Calculated properties

Task: estimate the DFT-r2SCAN result for Y₆C₂NTe₃ (C2/m).
Answer: volume 21.9 Å³ per atom

Q: What does MACE-MPA-0+D3(BJ) (machine-learned potential) give for Na₅PO₄Te (P4/nmm)?
A: The volume is 18.3 Å³ per atom.

Task: estimate the DFT-r2SCAN result for the Rh-Ag-Cu compound Rh₂AgCu₃ (P4/mmm).
Answer: volume 13.3 Å³ per atom

Task: estimate the r²SCAN+rVV10 result for ordered Hf₀.₂Ti₀.₈C (I4/mmm).
Answer: volume 10.6 Å³ per atom

Q: What does PET-MAD-S 1.6 (machine-learned potential) give for indium tin antimonide (InSnSb) (R3m)?
A: The volume is 30.3 Å³ per atom.

Task: estimate the DFT-r2SCAN result for barium tantalum niobium oxide (BaTa₃NbO₆) (Pmmm).
Answer: volume 13.1 Å³ per atom

Q: What does PET-OMat-S (machine-learned potential) give for the Ti-Ru-Ni compound TiRu₂Ni (P4/mmm)?
A: The volume is 13.4 Å³ per atom.

Task: estimate the rev-vdW-DF2 result for Ru (R-3m).
Answer: volume 13.8 Å³ per atom
In the lab, Ru (P63/mmc) shows a volume of 13.55 Å³/atom (diffraction).